Simulation summary

| formula | space group | case | method | remark | CBM depth below vacuum [eV] | lab value |
|---|---|---|---|---|---|---|
| 2H-AlP | - | (11-20) face, 15.5 Å slab | LDA | - | 3.84 | - |
| alpha-quartz O<sub>2</sub>Si | P3<sub>2</sub>21, No. 154 | (0001) face, 7.4 Å slab | GGA-PBE | - | 4.91 | O2Si (amorphous): electron affinity 0.9 eV (298 K) |
| CuLaOSe | P4/nmm, No. 129 | (100) face, 4.0 Å slab | GGA-PBE | - | 2.76 | - |
| ordered In<sub>0.2</sub>Ga<sub>0.8</sub>P | R3m, No. 160 | (11-20) face, 3.9 Å slab | LDA | - | 3.80 | - |
| CdZnSeTe | R3m | (11-20) surface, 19.7 Å film | LDA | - | 4.76 | - |
| SnBiSbTe4 | - | sheet | GGA-PBE | - | 4.38 | - |
| CdZnSe2 | R3m | (11-20) surface, 6.3 Å film | HSE06@PBE | - | 3.85 | - |
| rutile O<sub>2</sub>Sn | - | (001) face, 8.0 Å slab | revTPSS | - | 5.62 | O2Sn (P42/mnm): electron affinity 4.8 eV |
| Bi<sub>4</sub>Sb<sub>2</sub>Te<sub>9</sub> | Cm, No. 8 | ultrathin sheet, number of layers: 1 | r2SCAN+D4 | doubtful | 4.16 | - |
| ordered Ge<sub>0.5</sub>Si<sub>0.5</sub>O<sub>2</sub> | P-42<sub>1</sub>m, No. 113 | (100) face, 4.3 Å slab | HSEsol | - | 5.04 | - |
| AsGaInP | R3m, No. 160 | (11-20) face, 8.3 Å slab | GGA-PBE | - | 3.93 | - |
| Al<sub>3</sub>AsGa<sub>2</sub>P<sub>4</sub> | R3m, No. 160 | (11-20) face, 3.9 Å slab | GGA-PBEsol | - | 3.83 | - |
| ordered ZnS<sub>0.5</sub>Se<sub>0.5</sub> | R3m, No. 160 | (11-20) face, 3.9 Å slab | TPSS | - | 3.05 | - |
| delafossite CuInO<sub>2</sub> | - | (11-20) face, 6.6 Å slab | r2SCANh | - | 3.82 | - |
| Ge<sub>2</sub>N<sub>4</sub>Si | P2<sub>1</sub>/m, No. 11 | (010) face, 7.6 Å slab | HSE06@PBE | - | 4.45 | - |
| ordered Ge<sub>0.75</sub>Si<sub>0.25</sub> | P6<sub>3</sub>mc, No. 186 | (10-10) face, 13.7 Å thick hydrogen-passivated film | GGA-PBEsol | - | 3.76 | - |
| α-SnSe | Pnma | sheet, 2 layers | LDA | - | 3.88 | SnSe (orthorhombic (GeS-type, Pnma)): electron affinity 4.03 eV ((100) face, photoemission plus optical absorption) |
| NaBiS2 | R-3m | (11-20) surface, 8.1 Å film | revTPSS | - | 2.85 | - |
| 3C-SiC | F-43m | (110) surface, 4.6 Å film, hydrogen-capped | GGA-PBE | - | 2.52 | - |
| InSb | - | (110)-oriented film, ~9 Å thick | LDA | - | 3.99 | - |
| InN | - | (11-20) face, 10.7 Å slab | GGA-PBEsol | - | 5.07 | InN (P63mc): electron affinity 5.8 eV (approximate) |
| ordered Hg<sub>0.25</sub>Zn<sub>0.75</sub>S | Cm, No. 8 | (010) face, 7.7 Å slab | PBEsol+D3(BJ) | - | 4.10 | - |
| Li3Cl2I | I4/mmm | (100) surface, 5.8 Å film | LAK | doubtful: the cell's symmetry or starting geometry may have kept it from a lower structure | 1.89 | - |
| ordered Mo<sub>0.5</sub>W<sub>0.5</sub>Te<sub>2</sub> | - | ultrathin sheet | GGA-PBEsol | - | 3.66 | - |